Computed values

Compound  Symmetry  Case  lab value  Functional  Remark  Volume per atom [Å³ per atom]
cubic indium mononitride  -  -  InN (P63mc): volume 15.39 Å³/atom (diffraction)  PET-MAD-S 1.6 (machine-learned potential)  -  15.6
Zn-Cu compound ZnCu  No. 99  -  ZnCu (Pm-3m): volume 12.77 Å³/atom (diffraction)  vdW-DF2  -  14.0
magnesium hafnium tin oxide Mg₂HfSnO₆  No. 123  -  -  GGA-PBEsol  -  12.9
NaAsF₆ (sodium hexafluoroarsenate(V))  No. 148  -  -  GGA-PBE  doubtful  15.2
NbWGeSi₃  No. 8  P = 8 GPa  -  GGA-PBE  -  14.1
indium gallium nitride In₂Ga₃N₅  No. 160  -  -  LDA  -  12.8
C11b Cr₂Al  No. 139  [110] axis strained uniaxially by -1%  -  CHGNet 0.3.0 (machine-learned potential)  -  12.6
Mg₃SnSe₂Te₂  No. 47  [001] axis strained uniaxially by +0.75%  -  GGA-PBEsol  -  24.9
HfNbN2  C2  -  -  GGA-PBEsol  -  10.9
2H-TaS2  P63/mmc  -  volume 19.18 Å³/atom (diffraction)  PBE+D3(BJ)  -  18.4
BiSbO4  Cmmm  +1.6% uniaxial strain along [010]  unstrained BiSbO4 (C2/c): volume 12.86 Å³/atom (293 K, diffraction)  TPSS  -  14.7
titanium tantalum carbide TiTaC₂  No. 160  biaxial ε∥ = +1%, (0001) plane  -  GGA-PBE  -  13.8
antiperovskite Ca₃PbO  No. 221  -  volume 22.77 Å³/atom (diffraction)  GGA-PBE  -  23.2
Nb₂CSi  No. 59  P = 4 GPa  -  r²SCAN  -  13.9
tungsten titanium silicide WTi₃Si₄  No. 25  biaxial ε∥ = -1%, (010) plane  -  GGA-PBEsol  -  14.3
tin magnesium oxide SnMgO₂  No. 11  -  -  PBE+D3(BJ)  -  16.1
WReSSe3  P3m1  at 2 GPa  -  PBE+D3(BJ)  -  18.4
hafnium titanium nitride Hf₃Ti₂N₅  No. 166  [0001] axis strained uniaxially by +1%  -  PET-OMat-S (machine-learned potential)  -  11.0
RbYOTe  No. 25  biaxial ε∥ = -2.25%, (001) plane  -  GGA-PBE  -  34.2
Co2Ge  Pnma  -  -  GGA-PBE  -  11.6
BiTiO3  Pm-3m  -  -  GGA-PBE  -  12.5
SnO₂ (tin(IV) oxide)  No. 186  -  SnO2 (P42/mnm): volume 11.91 Å³/atom (diffraction)  CHGNet 0.3.0+D3(BJ) (machine-learned potential)  -  13.3
cobalt platinum silicide Co₂Pt₃Si₁₀  No. 139  P = 4.5 GPa  -  r²SCAN  -  14.1
Si2CGe  R3m  +0.75% uniaxial strain along [11-20]  -  GGA-PBE  -  15.4